{"formula": "MnCl (manganese monochloride)", "sg": "P63/mmc", "xc": "r²SCAN+U", "enthalpy of formation [eV/atom]": -0.9}
{"formula": "Rh2Be17", "sg": "P-6m2", "xc": "GGA-PBE", "enthalpy of formation [eV/atom]": -0.3}
{"formula": "Ca4Ag4Cd", "sg": "I4/mmm", "xc": "GGA-PBEsol", "volume per atom [A^3/atom]": 26}
{"formula": "KMn2O4", "sg": "P21/m", "xc": "r²SCAN+U", "computed VBM–CBM gap [eV]": 1.5}
{"formula": "Sr2IrH5", "sg": "I4mm", "xc": "GGA-PBE", "computed VBM–CBM gap [eV]": 0.7}
{"formula": "Ca2Au2Pb", "sg": "P4/mbm", "xc": "r²SCAN", "volume per atom [A^3/atom]": 25, "experimental value": "volume = 24.72 Å³/atom (293 K, diffraction)"}
{"formula": "Fe2As (diiron arsenide)", "sg": "P21/c", "xc": "r²SCAN", "ρ [g cm⁻³]": 7.45, "signed distance to the hull of all other phases (positive above) [meV atom⁻¹]": 130, "cohesive energy per atom [eV/atom]": 4.01, "DOS at the Fermi level [per eV per atom]": 0.22}
{"formula": "ThMn2GaGe", "sg": "P4/nmm", "xc": "LDA, by a search for non-collinear orders", "M_tot (noncollinear) [μB per formula unit]": 0.00}
{"formula": "Tl6MgO4", "sg": "R3", "xc": "r²SCAN+rVV10", "enthalpy of formation [eV/atom]": -1.0}
{"formula": "VFe2Os", "sg": "F-43m", "xc": "r²SCAN", "ρ [g cm⁻³]": 11.46, "cohesive energy per atom [eV/atom]": 5.66, "DOS at the Fermi level [per eV per atom]": 0.421}
{"formula": "ScNiPt6", "sg": "Fm-3m", "xc": "r²SCAN", "shear modulus [GPa]": 87.8, "modulus of elasticity in tension [GPa]": 234}
{"formula": "NaLiInGaTe4", "sg": "I-4", "xc": "r²SCAN+rVV10", "magnetic moment per atom [Bohr magnetons per atom]": 0.0}